Si3C [R3m], pressurized to 2.5 GPa; vdW-DF2; DOS within ~0.2 eV of EF 0.082 states/eV per atom
Ni-Fe compound Ni2Fe3 [Immm]; PBEsol+SOC; DOS within ~0.2 eV of EF 0.887 states/eV per atom; largest on-site spin moment 2.507 μ_B; maximum on-site orbital magnetic moment (absolute value) 0.050 μ_B [observed: Fe0.6Ni0.4 (alloy, Fm-3m): ordered moment 2.44 μB (polycrystal, for Fe, 298 K, disordered, neutron scattering)]
tungsten nickel boride WNiB [Cmcm]; r²SCAN; crystal density 13.49 g/cm^3; average nearest-neighbour interatomic distance 2.097 Å; cell parameter a 3.164 Å; lattice constant b 12.95 Å; lattice parameter c 3.045 Å; average distance from the W site to its 11 nearest neighbors 2.455 Å
Mg2HgZn2S5 [I-4m2], at 1.5 GPa; GGA-PBEsol; calculated smallest direct gap 1.532 eV
Ca3AuN [Pm-3m], +2.4% uniaxial strain along [001], other dimensions held; PET-MAD-S 1.6 (machine-learned potential); total energy per atom referenced to zero strain 4.221 meV per atom; uniaxial normal stress (compression negative) 2.456 GPa
WSTe [Cm]; rVV10; atomic volume 22.4 Å³/atom
cesium zinc fluoride Cs2ZnF4 [I4/mmm]; GGA-PBEsol; min. optical phonon freq. at Γ (imag. as negative) 60.68 cm-1; one-third of the trace of the high-frequency dielectric tensor 2.590; polarization-averaged long-wavelength refractive index 1.609; birefringence (ne − no) -0.012
Ta-Nb-V-Mn compound Ta2NbV3Mn6 [Cmmm]; r²SCAN; E_f -0.08 eV per atom
Ag4I3Br [I-42m]; MGGAC; CBM effective mass 0.26 m0
SrYPt2Ga2 [P-3m1]; GGA-PBEsol; resistivity–mean free path product in the basal plane 10.09 10⁻¹⁶ Ω m²; out-of-plane (c-axis) ρλ product 25.62 10⁻¹⁶ Ω m²; Poisson's ratio νH in the Hill approximation 0.345; longitudinal wave velocity of the polycrystalline aggregate 3.623 km s⁻¹; vt (polycrystal) 1.762 km s⁻¹; ΘD (elastic) 212.3 K
Li2TaNb5O16 [P1]; rev-vdW-DF2 (remark: doubtful: it includes the strain energy of another functional's geometry); energy relative to the composition-weighted average of LiTa3O8 and LiNb3O8 in their C2/c forms 2.278 meV per atom
V-Au compound V5Au [Cmmm]; vdW-DF2; DOS within ~0.2 eV of EF 0.970 states/eV per atom
Ni2SrB2N [I4/mmm]; r²SCAN; atomic volume 11.2 Å³/atom
L12 AgPd3, under biaxial strain of -2.25% in the (001) plane, other dimensions fixed; MACE-MPA-0 (machine-learned potential) (remark: without LO-TO splitting); maximum zone-center phonon frequency (no LO-TO splitting) 203 cm-1
ordered BeMgSe1.5Te0.5 [R3m], +2% uniaxial deformation along [1-100], cell otherwise fixed; r²SCAN; average nearest-neighbour interatomic distance 2.381 Å; minimum distance from Te to its nearest neighbors 2.683 Å; longest Te bond length in the first coordination shell 2.757 Å
cubic LaOF [F-43m]; GGA-PBEsol; calculated band gap 4.97 eV
Ir3In [I4/mmm]; HSE; DOS within ~0.2 eV of EF 0.290 states/eV per atom; mean Fermi velocity ⟨vF⟩ 4.390 10⁵ m/s
scandium selenide ScSe [P-6m2]; LDA (VWN) (remark: doubtful: it includes the strain energy of another functional's geometry); energy relative to the P63/mmc phase 113.7 meV per atom
rock-salt SrO [Fm-3m], -0.5% axial strain in the [110] direction; GGA-PBEsol; total energy per atom referenced to zero strain 0.206 meV per atom; uniaxial normal stress (compression negative) -0.723 GPa
chalcopyrite MgSiN2, +2% equibiaxial strain in (001); PET-OMAD-S (machine-learned potential); total energy per atom referenced to zero strain 4.078 meV per atom; avg. in-plane stress (+ = tension) 2.945 GPa
CaMgPd2O6 [Amm2]; GGA-PBEsol; ΘD (elastic) 384.0 K
potassium tantalum oxide KTaO3 [Pm-3m], +2.4% uniaxial deformation along [001], cell otherwise fixed; LAK; calculated smallest direct gap 3.364 eV [observed: unstrained KTaO3 (Pm-3m): smallest direct gap 4.35 eV (single crystal, spectroscopic ellipsometry)]
yttrium indium gallium nitride YInGa2N4 [I-4]; r²SCAN; CBM effective mass 0.21 m0
scandium aluminum nitride Sc2AlN3 [C2/m]; GGA-PBEsol; min. optical phonon freq. at Γ (imag. as negative) 162.0 cm-1
LaAsO4 [I4_1/a]; rev-vdW-DF2; E_f -2.55 eV per atom [observed: LaAsO4 (P21/c): formation enthalpy -1556.9 kJ/mol (298 K)]
nickel antimonide Ni3Sb [I4/mmm]; MACE-MPA-0 (machine-learned potential); atomic volume 12.8 Å³/atom [observed: Ni3Sb (Pmmn): volume 13.02 Å³/atom (diffraction)]
PoCl [C2/m], +1.5% biaxial strain in the (001) plane; LDA (remark: doubtful: it relaxed to a cell whose proportions differ from the given one's by over 8%); min. optical phonon freq. at Γ (imag. as negative) 34.44 cm-1
manganese indium germanide Mn2InGe [I4mm]; PET-OMat-S (machine-learned potential); Hill shear modulus 54.50 GPa; modulus of elasticity (Hill average) 131.1 GPa; c11 150.0 GPa; c12 32.81 GPa; c13 45.13 GPa; c33 116.9 GPa
Zn4BeS4Te [R3m]; HSE; E_f -0.84 eV per atom
gallium scandium indium nitride GaScInN3 [P2/m]; HSE; calculated band gap 1.08 eV
RuAu3 [Pm-3m]; r2SCAN+rVV10; E_f 0.46 eV per atom
Cu [R-3m]; GFN1-xTB (tight binding); atomic volume 14.0 Å³/atom [observed: Cu (Fm-3m): volume 11.81 Å³/atom (diffraction)]